We ran DFT (PBE) on the (110) surface of CrTiCN (P4/mmm) (8.3 Å film) (remark: doubtful: it includes the strain energy of another functional's geometry) and found that its surface energy is 1.5 J/m².

We ran DFT (PBE) on a STaTe(0 0 1) slab (F-43m) (16.0 Å thick) and found that its density of states N(E) averaged over approximately EF ± 0.2 eV is 0.510 states/eV per atom.

We ran DFT-LDA on the (010) surface of TiTaNbMo3 (Cmm2) (6.8 Å film) and found that its electron work function is 4.9 eV.

We ran DFT (PBEsol) on a Ge2PdPt(0 1 0) slab (Pmc21) (6.2 Å thick) and found that its surface energy is 1.8 J/m².

When a sheet of In6SSe5 (Cm) (2-layer slab) is calculated with RPBE (remark: doubtful), the ionization potential (IP) is 5.7 eV.

We ran HSE06@PBE on a sheet of lead(II) bromide (P63mc) (1-layer slab) and found that its computed direct band gap is 4.029 eV. In experiments on bulk PbBr2 (Pnma), the band gap is 4.1 eV (8 K, two-photon excitation spectroscopy).

When Ba4NbO12TiZr2 (I4/mmm) is calculated with DFT (PBE), the mean atomic volume is 14 Å^3/atom.

When an ordered Hf0.25Ti0.75N(0 1 0) slab (C2/m) (7.6 Å thick) is calculated with DFT (PBE), the electron work function is 3.1 eV.

We ran DFT (PBE) on a neutral Si vacancy (site 2 of 5) in GeSi5N8 (Pm) (28-atom cell) and found that its mean outward displacement of first-shell atoms from the defect site is 0.085 angstrom and its maximum host-atom displacement Δr_max is 0.158 angstrom.

We ran LAK on AlIn2O6Sc (R3) and found that its conduction-band effective mass is 0.35 mₑ.

When Zr2NiZnAl2 (C2/m) is calculated with DFT-LDA, the density of states N(E) averaged over approximately EF ± 0.2 eV is 0.742 states/eV per atom.

When AlGaO3 (R32) is calculated with HSEsol, the computed electronic band gap is 5.9 eV. In the lab, AlGaO3 (alloy, R-3c) shows a band gap of 6.45 eV (film, XPS energy-loss onset).